TlSe-type thallium indium disulfide (space group I4/mcm, tetragonal), (100) surface plane, 11.6 Å film by PET-OMAD-S (machine-learned potential) -> surface energy 0.18 J/m^2
In₃GaP₂As₂ (space group Cm, monoclinic), (010) surface plane, 6.2 Å film by GGA-PBEsol -> surface energy 0.67 J/m^2
LiH₂N (space group Fddd, orthorhombic), Si atom occupying a N lattice site, 25% Si by PBEsol+D3(BJ) -> net spin magnetisation per cell 1 Bohr magnetons, largest local magnetic moment (spin contribution) 0.244 Bohr magnetons
Fe₂PtPd (space group Pmmm, orthorhombic) by GGA-PBEsol -> unit cell dimension a 2.673 Å, b-axis lattice constant 3.716 Å, c lattice constant 5.351 Å, D_calc 12.91 g/cm³, mean NN distance 2.649 Å, shortest interatomic contact 2.646 Å
B3 beryllium selenide, As atom occupying a Se lattice site, 1 in 27 by optB86b-vdW (remark: doubtful: it includes the strain energy of another functional's geometry) -> substitutional energy 2.53 eV
MoN (space group P63/mmc), (10-10) surface, 4.9 Å film by GGA-PBEsol -> work function φ 4.56 eV [experimental value: MoN (phase not stated): work function = 5.33 eV (capacitor top electrode material)]
Al₄TeSe₂S (space group P3m1, trigonal), neutral missing Se atom (site 1 of 2), 32-atom cell by HSE06 -> calculated largest energy gap near the Fermi level 0.721 eV, calculated E_gap (HOMO-LUMO) 0.721 eV
In₃P₂Sb (space group P3m1, trigonal), (112̄0) surface plane, 6.5 Å film by HSE06 -> calculated Eg (direct) 1.126 eV
CuPt-ordered Ga2PAs (space group R3m), (11-20) surface, 5.8 Å film by LDA -> surface energy 0.93 J/m^2
SrSi2 (space group P4332) by revTPSS (remark: doubtful: it includes the strain energy of another functional's geometry) -> enthalpy of formation -0.44 eV atom⁻¹ [experimental value: SrSi2 (I41/amd): formation enthalpy = -120.9 kJ/mol (298 K, Knudsen effusion mass spectrometry and weight loss)]
Al₂S₃ (aluminum sulfide) (space group Cc, monoclinic), N atom occupying a S lattice site (site 3 of 3), 1 in 18 by HSE06 (remark: doubtful) -> calculated largest energy gap near the Fermi level 1.861 eV [experimental value: undoped Al2S3 (P61): band gap = 4.1 eV]
InAlPAs (space group P3m1, trigonal), (112̄0) surface plane, 6.1 Å film by PBE+D3 -> CBM depth below vacuum 4.59 eV
Ga₂AlP₃ (space group P3m1, trigonal), (112̄0) surface plane, 7.7 Å film by GGA-PBE -> CBM depth below vacuum 4.23 eV
LiGaS2 (space group R3m) by GGA-PBE -> enthalpy of formation -0.87 eV atom⁻¹
HfSnSi₂O₈ (space group I4̄m2, tetragonal), neutral missing Si atom (site 2 of 2), 36-atom cell by GGA-PBE -> net spin magnetisation per cell 4 Bohr magnetons, largest local magnetic moment (spin contribution) 0.661 Bohr magnetons
MgTiB4 (space group Immm) by r²SCAN (remark: doubtful: it includes the strain energy of another functional's geometry) -> ΔH_mix relative to MgB₂ (P6/mmm) and TiB₂ (P6/mmm) 71.03 meV/atom